DFT results

In experiments on B2O3 (P3121), the volume is 9.05 Å³/atom (diffraction). At the r2SCAN+rVV10 level, β-B2O3 shows a cell volume per atom of 7.4 A^3/atom.

At the r2SCAN+rVV10 level, CrSe2Tl [P-3m1, #164] shows a cell volume per atom of 23.3 A^3/atom.

In experiments on BaHI (P4/nmm), the volume is 30.56 Å³/atom (diffraction). At the DFT-PBEsol level, BaHI [P4/nmm, #129] shows a cell volume per atom of 27.4 A^3/atom.

At the vdW-DF3-opt2 level, ThCTe [C2/m] shows a cell volume per atom of 26.1 A^3/atom.

According to r2SCAN+rVV10, CdIn2Se4 [I-42m] has a cell volume per atom of 28.4 A^3/atom.

At the r2SCAN+D3 level, BeCH4Cl2 [Ama2, #40] shows a cell volume per atom of 14.0 A^3/atom.

At the DFT-r2SCAN level, Au3In2Li6Sb [I-4m2, #119] shows a cell volume per atom of 17.1 A^3/atom.

According to DFT-r2SCAN, LiMg2ScSn2 [P-4m2, #115] has a cell volume per atom of 25.6 A^3/atom.

In the lab, Ni2Si2Zr (I4/mmm) shows a volume of 13.61 Å³/atom (diffraction). At the DFT-r2SCAN level, Ni2Si2Zr [I4/mmm, #139] shows a cell volume per atom of 13.6 A^3/atom.

Experiment gives ClCu (P63mc) a volume of 21.25 Å³/atom (diffraction). At the DFT-r2SCAN level, β-ClCu shows a cell volume per atom of 19.2 A^3/atom.

According to DFT-r2SCAN, AsF4Tl [P2_1/m, #11] has a cell volume per atom of 17.9 A^3/atom.

According to DFT-r2SCAN, CILa2 [P6_3/mmc, #194] has a cell volume per atom of 27.3 A^3/atom.

When Bi2Te3 (R-3m) is measured, the volume is 33.95 Å³/atom (diffraction). At the optB88-vdW level, rhombohedral Bi2Te3 shows a cell volume per atom of 36.0 A^3/atom.

At the DFT-r2SCAN level, OTh2Y [P-3m1, #164] (NM calculation) shows a cell volume per atom of 26.5 A^3/atom.

According to r2SCAN+rVV10, Br3CaIn [Cmcm, #63] has a cell volume per atom of 31.7 A^3/atom.

When Br2Pb (Pnma) is measured, the volume is 30.34 Å³/atom (diffraction). At the r2SCAN+rVV10 level, orthorhombic Br2Pb shows a cell volume per atom of 30.2 A^3/atom.

At the DFT-r2SCAN level, BaIn8 [P4/mmm, #123] shows a cell volume per atom of 28.9 A^3/atom.

Experimentally, BiF4Li (I41/a) has a volume of 13.25 Å³/atom (diffraction). According to DFT-r2SCAN, BiF4Li [P2_1/c, #14] has a cell volume per atom of 14.0 A^3/atom.

At the DFT-r2SCAN level, La4PaRu2 [C2/c, #15] shows a cell volume per atom of 29.0 A^3/atom.

At the r2SCAN+rVV10 level, FLi2 [R-3m, #166] shows a cell volume per atom of 11.7 A^3/atom.

According to r2SCAN+D4, GaITe [P-3m1, #164] has a cell volume per atom of 35.3 A^3/atom.

According to DFT-r2SCAN, ILu2P [R-3m, #166] has a cell volume per atom of 25.0 A^3/atom.

At the r2SCAN+rVV10 level, CI2Zr2 [P-3m1, #164] shows a cell volume per atom of 22.9 A^3/atom.

According to DFT-r2SCAN, As2Ca2Ga2S [P-3m1, #164] has a cell volume per atom of 22.9 A^3/atom.